* Ge$_{3}$Si$_{4}$ (space group No. 166), neutral germanium interstitial (Ge$_{\mathrm{i}}$), supercell of 42 atoms: DFT-HSE06 calculated widest gap near the Fermi level 0.358 eV, calculated gap between filled and empty levels 0.358 eV
* Bi$_{2}$Se$_{3}$ (space group No. 167): r2SCAN0 calculated widest gap near the Fermi level 1.852 eV, calculated gap between filled and empty levels 1.852 eV [experiment: Bi2Se3 (tetradymite, R-3m): band gap 0.27 eV (298 K)]
* Sn2Pt2S7Te (space group Cm), neutral S vacancy (site 1 of 5), 24-atom cell: r2SCANh calculated widest gap near the Fermi level 0.949 eV, calculated gap between filled and empty levels 0.949 eV
* GaNbO$_{4}$ (space group No. 12): DFT-HSE06 calculated widest gap near the Fermi level 5.214 eV, calculated gap between filled and empty levels 5.214 eV
* MgO$_{7}$Si$_{2}$Zr (space group No. 5), neutral silicon vacancy (V$_{\mathrm{Si}}$), supercell of 33 atoms: DFT-HSE06 calculated widest gap near the Fermi level 2.825 eV, calculated gap between filled and empty levels 2.490 eV, net spin moment of the cell 4 μB, largest spin moment on one atom 0.749 μB
* BFS (space group No. 11), bromine incorporated on the sulfur sublattice (Br$_{\mathrm{S}}$), 1 in every 16 substituted: HSE06+D3(BJ) (remark: doubtful: the k-mesh, or the interpolation on it, may be too coarse) calculated widest gap near the Fermi level 3.868 eV
* BiKS$_{2}$ (space group No. 164), neutral bismuth vacancy (V$_{\mathrm{Bi}}$), supercell of 36 atoms: WC (remark: doubtful: the moment doesn't fit the electron count, so bands are partly filled on this k-mesh) calculated widest gap near the Fermi level 1.259 eV, calculated gap between filled and empty levels 0.000 eV [experiment: undoped BiKS2 (R-3m): band gap 1.55 eV (powder, diffuse reflectance)]
* Ge$_{2}$Lu$_{2}$O$_{7}$ (space group No. 12), sulfur incorporated on the oxygen sublattice (S$_{\mathrm{O}}$) (site 3 of 3), 1 in every 21 substituted: DFT-r2SCAN (remark: doubtful: the cell isn't fully relaxed) calculated widest gap near the Fermi level 3.672 eV, calculated gap between filled and empty levels 3.672 eV
* Cd$_{2}$MgTe$_{7}$Zn$_{4}$ (space group No. 160), neutral magnesium-on-zinc antisite (Mg$_{\mathrm{Zn}}$) (site 4 of 4), supercell of 42 atoms: DFT-HSE06 calculated widest gap near the Fermi level 1.850 eV, calculated gap between filled and empty levels 1.850 eV
* InK$_{2}$O$_{4}$Tl (space group No. 10), neutral indium-on-thallium antisite (In$_{\mathrm{Tl}}$), supercell of 32 atoms: BLYP+D3(BJ) calculated widest gap near the Fermi level 1.471 eV, calculated gap between filled and empty levels 1.471 eV
* Bi$_{3}$InO$_{6}$ (space group No. 148), arsenic incorporated on the oxygen sublattice (As$_{\mathrm{O}}$) (4-fold site), 1 in every 24 substituted: evGW0@r2SCAN (remark: doubtful) calculated widest gap near the Fermi level 1.362 eV
* I$_{2}$O$_{2}$Sr$_{2}$Zn (space group No. 12), sulfur incorporated on the iodine sublattice (S$_{\mathrm{I}}$), 1 in every 12 substituted: r2SCANh calculated widest gap near the Fermi level 3.212 eV, calculated gap between filled and empty levels 1.217 eV, net spin moment of the cell 1 μB, largest spin moment on one atom 0.584 μB